Crystal; Space group; System; Functional; Remark; Result; experiment
PaON; No. 216; -; r²SCAN; -; volume 13.1 Å³/atom; -
Mg(ClO2)2; No. 68; -; r²SCAN+rVV10; without LO-TO splitting; highest zone-center phonon 860 cm-1; -
ScTiMo2C4; No. 164; -; r²SCAN; -; "logarithmic mean energy of the phonons that couple in r2SCAN 32.9 meV; London penetration depth without defects in r2SCAN 96 nm; coherence length without defects in r2SCAN 3 nm; spread of the superconducting gap over the Fermi surface in r2SCAN 22 %; product of λ and the phonons' mean square energy in r2SCAN 2731 meV²"; -
beta-MgH2; No. 205; -; r²SCAN+rVV10; -; formation energy -0.24 eV/atom; MgH2 (P42/mnm): formation enthalpy -74 kJ/mol (298 K)
PbCO3; No. 160; -; HSE06; -; calculated band gap 4.82 eV; PbCO3 (Pnma): band gap 4.4 eV
PbS; No. 71; -; G0W0 from r²SCAN (with r²SCAN's spin-orbit coupling added); -; "calculated least direct gap by G0W0 with spin-orbit coupling 1.14 eV; calculated excess of the least direct gap over the band gap by G0W0 with spin-orbit coupling 0.00 eV"; -
Sc4H7; No. 215; -; r²SCAN; -; "density 2.87 g/cm³; energy above competing phases 11 meV/atom; cohesive energy 3.65 eV/atom; states at Fermi level 0.19 per eV per atom"; -
3C-SiC; -; -; r²SCAN; -; magnetic moment 0.00 μB/atom; -
KCd(CO3)F; No. 187; -; HSE06; -; calculated band gap 3.84 eV; optical gap 5.11 eV (powder, diffuse reflectance)
TiTcRuSb; No. 131; -; r²SCAN+rVV10; -; "density 10.01 g/cm³; energy above competing phases 5 meV/atom; cohesive energy 5.79 eV/atom; states at Fermi level 0.01 per eV per atom"; -
MgIrSn; No. 216; -; PBEsol; -; "density 9.25 g/cm³; states at Fermi level 0.51 per eV per atom"; -
Ba2PdZrO6; Fm-3m; -; r²SCAN; -; volume 13.7 Å³/atom; -
K2CdGe2F12; No. 81; gap: G0W0, wavelength: 193, thickness: 500; r²SCAN with independent particles and G0W0's gap, where absorption reaches 1 per μm; 0.48 eV above the gap; photon energy at which absorption reaches 1 per μm 10.62 eV; -
Si2PS3; No. 10; -; HSE06+D3; -; magnetic moment 0.00 μB/atom; -
CaLuPd2; No. 225; -; phonons alone in r²SCAN, at 300 K; -; mean free path of electrons at 300 K in r2SCAN 15.6 nm; -
Hg3TiSe2F6; No. 164; -; HSE06; -; calculated least direct gap 4.16 eV; -
KCu4Se3; No. 123; -; isotropic Eliashberg theory in r²SCAN; -; superconducting temperature by isotropic Eliashberg theory 0.0 K; -
Ba3CaMoO7; No. 4; -; r²SCAN; -; volume 16.8 Å³/atom; -
La5Ru3Al2; No. 199; -; a learned potential, Reuss's bound at 300 K, on a structure that the potential relaxed and DFT didn't; -; Reuss bulk modulus at 300 K by a learned potential 73.1 GPa; -
Ca(N3)2; No. 68; gap: own, wavelength: 589, thickness: 500; r²SCAN with independent particles and r²SCAN's gap, where absorption reaches 1 per μm; by direct transitions alone, 0.92 eV above the indirect gap; photon energy at which absorption reaches 1 per μm 4.34 eV; -
Mo2BTeSe4; No. 156; -; r²SCAN+D4; -; volume 20.7 Å³/atom; -
Ba2AuO3; C2/m; -; HSE06; -; calculated band gap 2.62 eV; -
(NF4)(HF2); No. 119; -; r²SCAN+D3; -; volume 12.6 Å³/atom; -
AgSbI4; No. 13; -; r²SCAN+rVV10; -; formation energy -0.31 eV/atom; -